Calculated properties

r2SCAN+rVV10 predicts that Cu1 F6 Hg2 Sb1 (space group P-31m) has a formation energy per atom of -1.77 eV/atom. DFT-r2SCAN predicts that Pb1 Se1 Th1 (space group I4/mmm) has a formation energy per atom of -1.27 eV/atom. DFT-r2SCAN gives Lu4Nb3O12(AsO4) (space group P1) a formation energy per atom of -3.21 eV/atom. DFT-r2SCAN gives La2RhPtP2 (space group P-6m2) a formation energy per atom of -1.45 eV/atom. r2SCAN+rVV10 gives Au1 Br4 Tl1 (space group C2/c) a formation energy per atom of -0.48 eV/atom. DFT-r2SCAN gives LiCu3S8 (space group C2/m) a formation energy per atom of -0.31 eV/atom. DFT-r2SCAN gives Zr2Nb3Mo (space group R-3m) a formation energy per atom of -0.02 eV/atom. r2SCAN+rVV10 gives Sb1 Te3 Y3 (space group Pm-3m) a formation energy per atom of -1.52 eV/atom. DFT-PBEsol predicts that calcium zirconate (space group R3c) has a formation energy per atom of -3.37 eV/atom. Measurements on CaZrO3 (Pnma) find a formation enthalpy of -1776 kJ/mol (powder, 298.15 K, hydrofluoric acid solution calorimetry). r2SCAN+rVV10 gives potassium tetrabromogallate (space group I41/a) a formation energy per atom of -1.33 eV/atom. DFT-r2SCAN gives Bi1 Br1 Mg2 (space group R-3m) a formation energy per atom of -0.72 eV/atom. r2SCAN+rVV10 gives O2 Sc1 Tl1 (space group R-3m) a formation energy per atom of -2.61 eV/atom. r2SCAN+rVV10 predicts that As2 I2 S5 Sb2 (space group C2) has a formation energy per atom of -0.25 eV/atom. r2SCAN+rVV10 gives I3 P1 Pb1 Zn2 (space group Amm2) a formation energy per atom of -0.43 eV/atom. DFT-r2SCAN gives Pt4 Th3 (space group I-43d) a formation energy per atom of -1.28 eV/atom. r2SCAN+rVV10 gives F2 O1 Pb2 (space group C2/c) a formation energy per atom of -2.02 eV/atom. DFT-r2SCAN predicts that Mg1 O6 Si2 Zn1 (space group P21/c) has a formation energy per atom of -2.75 eV/atom. DFT-r2SCAN predicts that LiCoTaSe4 (space group R3m) has a formation energy per atom of -0.79 eV/atom. DFT-r2SCAN gives Tc1 Zr2 (space group Cmcm) a formation energy per atom of -0.31 eV/atom. DFT-r2SCAN gives Ho1 Na1 O6 Ti2 (space group Pm) a formation energy per atom of -3.34 eV/atom. r2SCAN+rVV10 gives zinc antimonate (space group P42/mnm) a formation energy per atom of -1.67 eV/atom. r2SCAN+rVV10 gives cesium triiodide (space group Pnma) a formation energy per atom of -0.95 eV/atom. Measurements on it find a formation enthalpy of -361.9 kJ/mol, or -0.9377 eV/atom (298.15 K, National Bureau of Standards evaluation of measurements). r2SCAN+U gives cuprous chromite (space group Pnma) a formation energy per atom of -1.57 eV/atom. In experiments on CuCrO2 (delafossite 3R, R-3m), the formation enthalpy is -670.8 kJ/mol (powder, 298 K, third-law analysis of literature emf data with measured heat capacity). DFT-r2SCAN predicts that Cs4 Mo1 O5 (space group C2) has a formation energy per atom of -1.98 eV/atom.